{"formula": "K₃BrCl₂F₆", "sg": "C2/m, monoclinic", "xc": "DFT (PBEsol)", "remark": "doubtful", "hole effective mass m_h* harmonically averaged over directions [m₀]": 3.414}
{"formula": "Cd2InPN4", "sg": "Pmn21", "xc": "DFT (r2SCAN)", "hole effective mass m_h* harmonically averaged over directions [m₀]": 1.089}
{"formula": "RuB (ruthenium monoboride)", "sg": "P6₃/mmc, hexagonal", "xc": "SOGGA", "density of states N(E) averaged over approximately E_F ± 0.2 eV [states/eV per atom]": 0.756, "average band velocity magnitude at E_F [10⁵ m/s]": 3.920}
{"formula": "InAlSi2", "sg": "P4/mmm", "xc": "PET-MAD-S 1.6 (machine-learned potential)", "Voigt–Reuss–Hill shear modulus [GPa]": 12.56, "Young's modulus (Voigt–Reuss–Hill average) [GPa]": 35.07, "elastic tensor component C11 [GPa]": 80.31, "elastic tensor component C12 [GPa]": 67.24, "elastic tensor component C13 [GPa]": 39.65, "elastic tensor component C33 [GPa]": 65.46}
{"formula": "Ba2WO5", "sg": "Pnma", "case": "+2.4% uniaxial strain along [100]", "xc": "DFT (r2SCAN)", "V/N [A^3/atom]": 15.5}
{"formula": "YCo₂B₂", "sg": "Fddd, orthorhombic", "xc": "DFT (r2SCAN)", "density of states N(E) averaged over approximately E_F ± 0.2 eV [states/eV per atom]": 0.419}
{"formula": "K3LuTa2O8", "sg": "P-3m1", "xc": "DFT (r2SCAN)", "ρ_calc [g/cm³]": 5.413, "nearest-neighbor distance averaged over all atoms [Å]": 2.043, "lattice parameter along the a axis [Å]": 6.046, "lattice constant c [Å]": 7.579, "mean Ta-site bond distance (CN = 4) [Å]": 1.852}
{"formula": "Cd₄Zn₄S₅Se₃", "sg": "R3m, rhombohedral", "xc": "PET-OMAD-S (machine-learned potential)", "E_f [eV atom⁻¹]": -0.65}
{"formula": "Ca₂Pb (dicalcium plumbide)", "sg": "Fm3̄m, cubic", "xc": "AFQMC", "energy of cohesion [eV atom⁻¹]": 2.827}
{"formula": "Zn₆SnO₈", "sg": "Fm3̄m, cubic", "xc": "SevenNet-l3i5 (machine-learned potential)", "V/N [A^3/atom]": 11.2}
{"formula": "ordered Hg₀.₅Cd₀.₅Se", "sg": "Pmc2₁, orthorhombic", "xc": "AM05", "lowest zone-center optical phonon frequency (negative if imaginary) [1/cm]": 20.08}
{"formula": "Mg₂Zn₃SSe₄", "sg": "R3m, rhombohedral", "case": "under biaxial strain of +1.6% in the (101̄0) plane", "xc": "PBE0", "computed band gap [eV]": 3.12}
{"formula": "pyrochlore Lu₂V₂O₇", "case": "at 9 gigapascals", "measured": "Lu2V2O7 (Fd-3m) at ambient pressure: ordered moment 0.97 μB (powder, for V, 5 K, SQUID saturation moment per V)", "xc": "DFT (r2SCAN)", "density of states N(E) averaged over approximately E_F ± 0.4 eV [states/eV per atom]": 0.221, "spin polarisation near the Fermi level [%]": 99.97, "maximum atom-resolved spin moment [μB]": 0.874}
{"formula": "Ca₂Cu₄Se₃S", "sg": "Cm, monoclinic", "xc": "r2SCAN-L", "CBM effective mass [m₀]": 0.16}
{"formula": "SrGaAlS₄", "sg": "P4/nbm, tetragonal", "xc": "CAM-B3LYP", "V/N [A^3/atom]": 24.4}
{"formula": "RuRh₂Pt", "sg": "I4̄m2, tetragonal", "xc": "DFT (LDA)", "remark": "doubtful: it includes the strain energy of another functional's geometry", "E_f [eV atom⁻¹]": 0.02}
{"formula": "MnGa", "sg": "Cmcm, orthorhombic", "case": "shear strain of +1.2% between the [100] and [010] directions", "xc": "DFT (r2SCAN)", "density of states N(E) averaged over approximately E_F ± 0.2 eV [states/eV per atom]": 0.537, "average band velocity magnitude at E_F [10⁵ m/s]": 5.193, "spin polarisation near the Fermi level [%]": -46.89, "maximum atom-resolved spin moment [μB]": 3.565, "energy relative to the unstrained structure [meV per atom]": 0.235, "τ_shear [GPa]": 0.418}
{"formula": "Ti₂S", "sg": "P3̄m1, trigonal", "measured": "Ti2S (Pnnm): volume 14.72 Å³/atom (diffraction)", "xc": "r2SCAN-L", "V/N [A^3/atom]": 16.2}
{"formula": "Ge₄S₂SeTe", "sg": "Cm, monoclinic", "xc": "DFT (PBEsol)", "remark": "doubtful: the gap is so narrow that the bands may be inverted", "CBM effective mass [m₀]": 0.13}
{"formula": "BaCaF2", "sg": "R-3m", "xc": "DFT (LDA)", "V/N [A^3/atom]": 24.3}
{"formula": "TiRu₆Rh", "sg": "Fm3̄m, cubic", "xc": "DFT (PBEsol)", "lowest zone-center optical phonon frequency (negative if imaginary) [1/cm]": 95.01, "total EPC strength λ": 0.617, "electron mean free path λ (300 K) [nm]": 5.153}
{"formula": "NaIn₃P₂Se₂", "sg": "P4̄m2, tetragonal", "xc": "PET-OMAD-S (machine-learned potential)", "remark": "without LO-TO splitting", "top zone-centre optical mode [1/cm]": 323}
{"formula": "CaSnSe₂", "sg": "R3̄m, rhombohedral", "xc": "DFT (r2SCAN)", "hole effective mass m_h* harmonically averaged over directions [m₀]": 0.273, "Voigt–Reuss–Hill shear modulus [GPa]": 30.81, "Young's modulus (Voigt–Reuss–Hill average) [GPa]": 77.25, "elastic tensor component C11 [GPa]": 88.72, "elastic tensor component C12 [GPa]": 27.20}
{"formula": "CsPS₃", "sg": "Immm, orthorhombic", "xc": "revPBE0", "computed band gap [eV]": 3.87}
{"formula": "Pb2NiF6", "sg": "P-3", "case": "on the lattice of Sn2NiF6", "xc": "rVV10+SOC", "net spin moment [μB per atom]": 0.22}
{"formula": "ScB₄N₅", "sg": "I4̄m2, tetragonal", "xc": "MACE-MPA-0 (machine-learned potential)", "remark": "without LO-TO splitting", "top zone-centre optical mode [1/cm]": 1059}
{"formula": "W₂C (tungsten hemicarbide)", "sg": "I4/mcm, tetragonal", "xc": "DFT (r2SCAN)", "V/N [A^3/atom]": 11.9}
{"formula": "Fr₂Na₃I₂Br₃", "sg": "C2/m, monoclinic", "xc": "r2SCAN+SOC", "V/N [A^3/atom]": 39.6}
{"formula": "NbRuIrCo", "sg": "Pmmm, orthorhombic", "xc": "SCAN", "E_f [eV atom⁻¹]": -0.32}
{"formula": "TiHf₂CN₂", "sg": "I4mm, tetragonal", "xc": "r2SCAN+SOC", "E_f [eV atom⁻¹]": -1.65}
{"formula": "Ba2LiAuAs2", "sg": "P-6m2", "xc": "DFT (PBEsol)", "V/N [A^3/atom]": 26.3}
{"formula": "FeRhF6", "sg": "R-3", "xc": "DFT (r2SCAN)", "remark": "doubtful", "hole effective mass m_h* harmonically averaged over directions [m₀]": 4.430}